First-principles data

huntite-type yttrium aluminium borate / r2SCAN0 / elastic modulus C33: 289 GPa / elastic modulus C44: 80.2 GPa / elastic modulus C66: 106 GPa [measured: C33 270.9 GPa (295 K, ultrasonic pulse-echo), C44 74.9 GPa (295 K, ultrasonic pulse-echo)]
C15 MgCu2 / r2SCAN, Reuss's bound at 300 K / B_0: 97 GPa [measured: bulk modulus 89.4 GPa (Voigt average from measured stiffnesses)]
cotunnite-type strontium dihydride (Pnma, No. 62) / optB88-vdW / unit-cell edge length a: 6.315 Å / b lattice parameter: 3.824 Å / unit cell dimension c: 7.285 Å [measured: a = 6.361, b = 3.857, c = 7.303 Å (293 K, diffraction, on the paper's own axes)]
tricesium arsenide (P63cm, No. 185), based on the r²SCAN-rVV10 crystal structure / G0W0 from r2SCAN / calculated E_gap: 0.80 eV
CePO4 (P21/c) / r2SCAN+rVV10 / spin magnetic moment of Ce: 0.95 Bohr magnetons
NZP-type RbTi2(PO4)3 / r2SCAN+D3 / cell volume per atom: 13.1 Å³/atom [measured: volume 12.97 Å³/atom (295 K, diffraction)]
A15 V3Ir (Pm-3n, No. 223) / HSE06 / θ_Debye: 527 K [measured: Debye temperature 460 K (A15)]
cerium tritelluride (Cmcm, No. 63) / vdW-DF3-opt2 (remark: in its own antiferromagnetic order) / magnetization M: 0.00 Bohr magnetons per atom